DFT results

1. Zr4Si2CN [P-3m1, No. 164], biaxially strained by -0.75% in the (0001) plane: LDA volume 15.0 A^3/atom
2. SrSc2O4 [Ama2, No. 40]: r2SCAN frequency of the lowest Γ-point optical mode (negative values denote imaginary frequencies) -54.02 1/cm, ε∞ (isotropic average) 3.265, direction-averaged n(0) 1.807
3. Mg3Sb2 [P-3m1, No. 164]: HSE06 calculated band gap Eg 0.50 eV; vs experimental value: band gap = 0.82 eV (0 K)
4. ScIr2AgB2 [Cmmm, No. 65]: PBEsol enthalpy of formation -0.27 eV atom⁻¹
5. GeTe2 [P21/c]: mBEEF calculated band gap Eg 0.35 eV; vs experimental value: GeTe2 (phase not stated): optical gap = 0.84 eV (film, annealed at 80 °C, partly crystallised, Tauc plot)
6. sulvanite-type Cu3VTe4 [P-43m, No. 215]: LDA volume 23.4 A^3/atom
7. YScV2O8 [I-4, No. 82], biaxially strained by -1.5% in the (001) plane: PBEsol frequency of the lowest Γ-point optical mode (negative values denote imaginary frequencies) 146.0 1/cm, ε∞ (isotropic average) 5.596, direction-averaged n(0) 2.365, Δn (ne − no) -0.130
8. L12 TaIr3: HSE06 (remark: without LO-TO splitting) maximum zone-center phonon frequency (no LO-TO splitting) 188 1/cm
9. Ba3BeN2S [P4/mmm]: HSE06 frequency of the lowest Γ-point optical mode (negative values denote imaginary frequencies) -119.5 1/cm
10. MgYAg2Si2 [P-3m1, No. 164]: PET-OMat-S (machine-learned potential) elastic stiffness constant C44 26.30 GPa, Poisson's ratio (Voigt–Reuss–Hill average) 0.327, polycrystalline longitudinal sound velocity 4.630 km/s, transverse elastic wave velocity in the polycrystal 2.347 km/s, θD^el 293.6 K
11. C3Si5 [R3m, No. 160]: PBEsol frequency of the lowest Γ-point optical mode (negative values denote imaginary frequencies) 98.81 1/cm
12. ScGa2Al2N5 [R3m], +1% biaxial strain in the (0001) plane: HSE12 frequency of the lowest Γ-point optical mode (negative values denote imaginary frequencies) 72.13 1/cm
13. MgZr3Ti2 [P4/mmm]: r2SCAN 300 K lattice-scattering resistivity in the basal plane 59.35 μΩ·cm, phonon contribution to the c-axis resistivity at 300 K 110.2 μΩ·cm, electron-phonon interaction constant lambda 0.851, electron mean free path at 300 K 2.458 nm
14. Ga [Cmcm], at 6 GPa: LDA+SOC calculated band gap Eg 0.00 eV; vs experimental value: Ga (Cmce) at ambient pressure: band gap = 0 eV (a metal, no gap)
15. ScPt2Zn [I4/mmm]: PBEsol orientationally averaged ρλ figure of merit 13.31 10⁻¹⁶ Ω m², resistivity–mean free path product in the basal plane 31.02 10⁻¹⁶ Ω m², (ρλ)_c 6.218 10⁻¹⁶ Ω m², Poisson's ratio (Voigt–Reuss–Hill average) 0.325, polycrystalline longitudinal sound velocity 4.487 km/s, transverse elastic wave velocity in the polycrystal 2.283 km/s
16. Ge2Sn4SiC [Amm2, No. 38], under uniaxial strain of +0.8% in the [100] direction: PET-MAD-S 1.6 (machine-learned potential) volume 25.1 A^3/atom
17. Sr2Sc3InO8 [Cm, No. 8], biaxially strained by +1.5% in the (100) plane: PBEsol elastic strain energy 4.550 meV per atom, mean biaxial stress (tension positive) 3.785 GPa
18. ordered HgSe0.75S0.25 [Amm2, No. 38], at a pressure of 4 GPa: HSEsol calculated Eg (direct) 0.203 eV
19. MgScIrSn [F-43m, No. 216]: PBEsol (remark: without LO-TO splitting) maximum zone-center phonon frequency (no LO-TO splitting) 304 1/cm
20. In2H2I3Br [Fmm2, No. 42]: PET-OMat-S (machine-learned potential) (remark: without LO-TO splitting) maximum zone-center phonon frequency (no LO-TO splitting) 1352 1/cm
21. Ca2ThTeS3 [Amm2, No. 38]: HLE17 (remark: doubtful) reciprocal of the direction-averaged inverse hole effective mass 1.323 m_e
22. TiZn2Ge [P4/mmm], on the lattice of HfZn2Ge: PBEsol 300 K lattice-scattering resistivity in the basal plane 13.64 μΩ·cm, phonon contribution to the c-axis resistivity at 300 K 16.79 μΩ·cm, electron-phonon interaction constant lambda 0.284, electron mean free path at 300 K 9.758 nm
23. V4Pd [Fmmm]: PBEsol near-Fermi-level density of states (DOS, window half-width ≈ 0.2 eV) 1.208 states/eV per atom, GH 51.21 GPa, Hill-averaged Young's modulus 141.8 GPa, Poisson's ratio (Voigt–Reuss–Hill average) 0.385, polycrystalline longitudinal sound velocity 5.937 km/s, transverse elastic wave velocity in the polycrystal 2.569 km/s
24. GaAl2P2As [Imm2, No. 44]: PBEsol calculated band gap Eg 1.33 eV
25. ordered Mg0.5Zn0.5O [R-3m, No. 166], under uniaxial strain of +0.8% in the [0001] direction: PBEsol+U calculated band gap Eg 2.82 eV; vs experimental value: Mg0.5Zn0.5O (alloy, P63mc): band gap = 4.5 eV (film)
26. MgSn2Se3 [P-3m1, No. 164]: LDA near-Fermi-level density of states (DOS, window half-width ≈ 0.2 eV) 0.036 states/eV per atom
27. CdMg2SeTe2 [I-4m2]: HSE06 volume 31.6 A^3/atom
28. AcCuF6 [C2/m, No. 12]: SCAN+rVV10 magnetization M 0.00 μB/atom
29. Na4TlI5 [Immm, No. 71]: HSE06 frequency of the lowest Γ-point optical mode (negative values denote imaginary frequencies) 25.05 1/cm
30. SiSn [Fmmm], +0.8% biaxial strain in the (010) plane: HSE06 calculated band gap Eg 0.00 eV
31. Cd4ZnSTe4 [R3m, No. 160], biaxially strained by -1.5% in the (11-20) plane, cell otherwise fixed: PBEsol frequency of the lowest Γ-point optical mode (negative values denote imaginary frequencies) 20.00 1/cm
32. SrTaO3 [P4/mbm, No. 127]: PBEsol elastic stiffness constant C33 422.9 GPa, elastic stiffness constant C44 58.88 GPa, Poisson's ratio (Voigt–Reuss–Hill average) 0.299, polycrystalline longitudinal sound velocity 6.070 km/s, transverse elastic wave velocity in the polycrystal 3.251 km/s, θD^el 460.2 K